Li3Y13O10N6 (space group P4/mmm) | r²SCAN | shear modulus: 108 GPa | Young's modulus: 264 GPa
Na2NiO2 (space group Cmc2_1) | r²SCAN+U | formation energy: -1.35 eV per atom
Pd19Pt2Au6O30 (100) (space group Immm) | r²SCAN | surface energy: 0.13 J/m²
CsTi4Ge2Si2Te4 (space group C222) | the bands' velocities (r²SCAN, with PBEsol's spin-orbit correction) | plasma energy in r2SCAN, with any correction for spin-orbit coupling: 2.63 eV
TaRh2GaGe4 (space group P-4n2) | GGA-PBEsol | volume: 15.8 Å³ per atom
NaSbSe2 (space group C2/c) | r²SCAN | net magnetic moment: 0.00 μB per atom
Ag3In4AsS6 (space group R3) | r²SCAN | shear modulus: 17 GPa | Young's modulus: 46 GPa
ScRhO3 (space group R3c) | G0W0 from r²SCAN, with spin-orbit coupling where it matters, at 300 K | density-of-states mass of the holes by G0W0: 11.94 mₑ
LiSc3Au4 (space group Im-3m) | r²SCAN, harmonic | lowest optical phonon at Γ (negative if imaginary) by r2SCAN: -24 cm⁻¹ | highest phonon at Γ without the LO shift by r2SCAN: 273 cm⁻¹ | lowest phonon among the waves that double the cell (negative if imaginary) by r2SCAN: -21 cm⁻¹ | most imaginary phonon (negative, or 0 if there is none) by r2SCAN: -24 cm⁻¹ | top of the phonon spectrum by r2SCAN: 292 cm⁻¹
Cu2PdO3 (space group C2/c) | r²SCAN+U | bulk modulus: 170 GPa
HfO2 (space group P4_2/nmc) | r²SCAN (remark: without LO-TO splitting) | highest zone-center phonon frequency: 676 cm⁻¹ [experimental value: HfO2 (P21/c): highest zone-centre phonon = 773 cm⁻¹ (Raman scattering)]
CuGaTi2O6 (space group C2/m) | r²SCAN | shear modulus: 33 GPa | Young's modulus: 84 GPa